Formula, Symmetry, Case, Theory, Remark, Result, experiment
Ag5Cu2In3, Pm, under biaxial strain of -1.5% in the (001) plane, LDA, -, electronic density of states near the Fermi level (within about 0.2 eV) 0.331 states/eV per atom, -
PbSSeZn, P3m1, -, GGA-PBEsol, without LO-TO splitting, highest optical phonon frequency at Γ 289 cm^-1, -
KNb2O6Rb, P4/mmm, -1.6% strain applied along the [001] axis, TPSS, doubtful, mh* (harmonic average over directions) 1.431 m₀, -
Sc2Ga2AlN5, C2/m, -, GGA-PBEsol, -, cell volume per atom 10.0 A^3/atom, -
Mo3Ni3B, Fd-3m, -, GGA-PBE, -, unit cell dimension a 11.15 Å, -
HfN2W, P-6m2, -0.8% strain applied along the [0001] axis, GGA-PBE, -, electronic density of states near the Fermi level (within about 0.2 eV) 0.325 states/eV per atom; strain energy Es 0.733 meV/atom; uniaxial normal stress (compression negative) -2.523 GPa, -
O2SnZn, Pmm2, -, rev-vdW-DF2, -, unit cell dimension a 5.509 Å; unit cell dimension b 5.531 Å; cell parameter along the c axis 8.890 Å; ρ 5.298 g cm⁻³; mean NN distance 2.071 Å, -
TiZrS4, P3m1, +1.5% uniaxial strain along [11-20], GLLB-SC, -, mh* (harmonic average over directions) 0.671 m₀, -
Mg2HfGeO6, R3, -, MACE-MPA-0 (machine-learned potential), without LO-TO splitting, highest optical phonon frequency at Γ 666 cm^-1, -
RbBr, Pm-3m, -1% biaxial strain in the (001) plane, GW (G0W0 from PBE), -, "calculated direct gap Eg,dir 7.065 eV", unstrained RbBr (Fm-3m): optical gap = 6.6 eV (lowest absorption peak)
ordered Sn0.5Ge0.5, P63/mmc, -, GGA-PBEsol, -, cell volume per atom 23.7 A^3/atom, -
GeO8Si2Zr, Imm2, -, GGA-PBEsol, -, cell volume per atom 9.5 A^3/atom, -